Computed values

Compound	Space group	System	Method	Remark	Result	measured
TiO (titanium monoxide)	#189	under biaxial strain of -2.4% in the (10-10) plane	DFT (r2SCAN)	-	volume 9.9 Å3/atom	unstrained TiO (Fm-3m): volume = 9.89 Å³/atom (diffraction)
Fr$_2$MgZnI$_6$	#164	-	DFT (PBEsol)	-	relative permittivity ε$_r$ (electronic contribution, averaged over directions) 4.205; static refractive index n(0) averaged over directions 2.050; linear birefringence (e-ray index minus o-ray index) 0.025	-
MgCd$_2$ZnTe$_4$	#82	-	DFT (PBEsol)	-	elastic stiffness constant C$_{13}$ 35.50 GPa; elastic stiffness constant C$_{33}$ 55.01 GPa; elastic stiffness constant C$_{44}$ 20.61 GPa; Poisson's ratio (Hill) 0.338; speed of sound (longitudinal, polycrystalline) 3.421 km s⁻¹; transverse elastic wave velocity in the polycrystal 1.692 km s⁻¹	-
PbRuTeO$_6$	#149	at 5 GPa	hybrid DFT (HSE06)	without LO-TO splitting	top zone-centre optical mode 699 cm^-1	-
FeNiSi8	Cmmm	-	hybrid DFT (HSE06)	-	volume 14.0 Å3/atom	-
Cs$_2$SnCl$_5$I	#107	-	PET-MAD-S 1.6+D3(BJ) (machine-learned potential)	-	elastic stiffness constant C$_{44}$ 10.14 GPa; Poisson's ratio (Hill) 0.269; speed of sound (longitudinal, polycrystalline) 2.477 km s⁻¹; transverse elastic wave velocity in the polycrystal 1.393 km s⁻¹; Debye temperature from elastic constants 143.5 K	-
Ta$_4$Au	#69	biaxially strained by -3% in the (010) plane, cell otherwise fixed	DFT (PBEsol)	without LO-TO splitting	top zone-centre optical mode 191 cm^-1	-
LaTaN$_2$O	#46	-	r2SCAN-L	-	calculated band-gap energy 1.16 eV	LaTaN2O (perovskite): optical gap = 2.0 eV (powder, from absorption onset wavelength, diffuse reflectance)
W3Zn2CdAl6	Fmmm	-	HSE12s	-	volume 15.2 Å3/atom	-
Rh$_5$Ni	#123	at 4 GPa	hybrid DFT (HSE06)	-	calculated band-gap energy 0.00 eV	-
La$_2$CuAl$_3$	#8	-	MACE-MPA-0 (machine-learned potential)	-	volume 22.8 Å3/atom	-
Ge$_3$TeSe$_8$	#166	constrained to the Sn$_3$TeSe$_8$ lattice	rVV10	-	lowest q = 0 optical phonon frequency ν$_{opt}$ (minus sign if imaginary) 49.17 cm^-1	-
LaMo2Si2C	P4/mmm	-	vdW-DF-cx	-	density of states within about 0.2 eV of the Fermi energy 0.490 states/eV per atom	-
MoRuNi$_2$	#25	-	revTPSS	-	density of states within about 0.2 eV of the Fermi energy 0.978 states/eV per atom; avg. Fermi velocity v$_F$ 2.635 10⁵ m/s	-
PdSe2	Pnnm	-	MS0	-	calculated band-gap energy 0.00 eV	PdSe2 (Pbca): band gap = 0.4 eV (powder, resistivity)
SrHfF6	R-3m	-	DFT (PBEsol)	doubtful	direction-averaged hole mass m$_h$ (harmonic mean) 2.920 m_e	-